Calculated properties

When Ni5Ta (Cmmm, #65) ((001)-plane biaxial strain: -1.5%) is calculated with HISS, the calculated bandgap is 0.00 eV.

When C4NbV4 (I4/m, #87) is calculated with HSE06, the lowest zone-center optical phonon frequency (negative if imaginary) is 145.7 cm-1.

When Mg2O5Zn3 (R3m, #160) is calculated with PBEsol, the single-crystal elastic constant C13 is 86.13 GPa, the single-crystal elastic constant C33 is 222.7 GPa, the single-crystal elastic constant C44 is 35.61 GPa, the ν (Hill average) is 0.358, the longitudinal wave velocity of the polycrystalline aggregate is 6.449 km/s and the polycrystalline transverse sound velocity is 3.032 km/s.

When FIO2 (Cc, #9) is calculated with HSE06+D3(BJ) (remark: doubtful: it relaxed to a cell whose proportions differ from the given one's by over 8%), the calculated smallest valence-to-conduction band gap at the same k-point is 4.486 eV.

When Br4Fe (Cmmm, #65) is calculated with r²SCANh, the magnetic moment is 0.00 Bohr magnetons per atom.

We ran r²SCAN on MgCdSe2 (R3m) (on the lattice of MgZnSe2) and found that its calculated smallest valence-to-conduction band gap at the same k-point is 2.187 eV.

When HgTe (P42/mnm, #136) (under biaxial strain of +1.5% in the (001) plane, other dimensions fixed) is calculated with HSE06, the strain energy is 3.874 meV atom⁻¹ and the average of the two in-plane principal stresses (tension taken as positive) is 1.075 GPa.

Experiment gives PdSi (Pnma) a band gap of 0 eV (B31, a metal, no gap). When MnP-type PdSi (Pnma) is calculated with optB88-vdW, the calculated bandgap is 0.00 eV.

We ran TM on SrCu2O2 (I41/amd) (+2% uniaxial strain along [001]) and found that its strain energy is 2.489 meV atom⁻¹ and its axial stress under uniaxial loading (tensile positive) is 2.756 GPa.

We ran r²SCAN on AgAuNi2 (P2/m, #10) (remark: without LO-TO splitting) and found that its highest phonon wavenumber at q = 0 (without LO–TO splitting) is 240 cm-1.

We ran HSE06 on SrLa2SnO6 (R3) (at 4 GPa) and found that its calculated bandgap is 5.32 eV.

We ran BLYP on BiOS2Y (Ima2, #46) and found that its atomic volume is 22.4 Å^3/atom.

We ran rVV10 on V3S2Se4 (P-3m1) and found that its lowest zone-center optical phonon frequency (negative if imaginary) is 22.93 cm-1.

We ran SevenNet-0 (machine-learned potential) on Zr2N2Te (P63/mmc) (at 15 GPa) (remark: without LO-TO splitting) and found that its highest phonon wavenumber at q = 0 (without LO–TO splitting) is 521 cm-1.

We ran LDA on Ir2LiZr (P4/mmm, #123) and found that its formation energy is -0.56 eV/atom.

We ran PET-OMAD-S (machine-learned potential) on SrPtWO6 (P312) (remark: without LO-TO splitting) and found that its highest phonon wavenumber at q = 0 (without LO–TO splitting) is 771 cm-1.

We ran PBEsol on Br3Cl3Cs2Pb2 (Cm, #8) and found that its orientationally averaged electronic relative permittivity εr,∞ is 3.917 and its orientationally averaged refractive index in the long-wavelength limit is 1.979.

When NaLiSe (P4/nmm) is calculated with LDA, the shear modulus (VRH average) is 22.37 GPa, the Hill Young's modulus EH is 55.45 GPa, the single-crystal elastic constant C11 is 73.71 GPa, the single-crystal elastic constant C12 is 9.09 GPa and the single-crystal elastic constant C13 is 22.98 GPa.

We ran PBEsol on IIn3O4 (P4/mmm, #123) and found that its formation energy is -1.19 eV/atom.

When AlAs2Ga (Pmm2, #25) is calculated with PET-OMAD-S (machine-learned potential), the formation energy is -0.37 eV/atom.

We ran optB86b-vdW on Au2HfPd3 (Cmmm, #65) and found that its density of electronic states g(E) within roughly 0.2 eV on either side of the Fermi level is 0.332 states/eV per atom.

When N2SiZn (R-3m, #166) (+1.5% [0001] uniaxial strain, lateral dimensions fixed) is calculated with r²SCAN, the strain energy is 3.163 meV atom⁻¹ and the axial stress under uniaxial loading (tensile positive) is 7.798 GPa.

We ran PBEsol on Ag3AuNi2 (P4/mmm, #123) (remark: without LO-TO splitting) and found that its highest phonon wavenumber at q = 0 (without LO–TO splitting) is 233 cm-1.

When CuRhSi2Ti (I-4m2, #119) (keeping the ZrRhCuSi2 lattice) is calculated with PBEsol, the density of electronic states g(E) within roughly 0.2 eV on either side of the Fermi level is 0.574 states/eV per atom, the direction-averaged Drude plasma frequency is 3.139 eV, the unscreened plasma energy in the basal plane is 3.074 eV, the c-axis Drude plasma frequency is 3.264 eV, the bulk resistivity × MFP, directional mean is 16.33 10⁻¹⁶ Ω m² and the basal-plane resistivity scaling figure of merit (ρ0λ) is 16.66 10⁻¹⁶ Ω m².

When YAu2Al3 (P6/mmm) is calculated with r²SCAN+SOC, the formation energy is -0.68 eV/atom.

As measured, unstrained HfO2 (P21/c) has a volume of 11.53 Å³/atom (diffraction). When anatase HfO2 (I41/amd) (+1% uniaxial strain along [001]) is calculated with PET-OMAD-S+D3(BJ) (machine-learned potential), the atomic volume is 13.7 Å^3/atom.

When half-Heusler GeHfPt (+3.6% [001] uniaxial strain, lateral dimensions fixed) is calculated with LDA, the lowest zone-center optical phonon frequency (negative if imaginary) is 156.8 cm-1.

When Sr2AuN (R-3m) is calculated with HSE06, the lattice parameter a is 3.884 angstrom, the unit-cell parameter c is 22.66 angstrom, the ρ_calc is 6.500 g/cc and the mean nearest-neighbour (NN) spacing is 2.788 angstrom.

When TiMo2Zr6N3 (C2/m) is calculated with PBEsol, the formation energy is -0.86 eV/atom.

We ran PBEsol on LaPdPtY (F-43m, #216) and found that its bulk modulus K is 98 GPa.

When AuIn2Sn2 (P3m1, #156) is calculated with HSE06, the density of electronic states g(E) within roughly 0.2 eV on either side of the Fermi level is 0.401 states/eV per atom.

When ScGeTe (P4/nmm) is calculated with PBEsol, the bulk resistivity at room temperature is 25.9 μΩ·cm.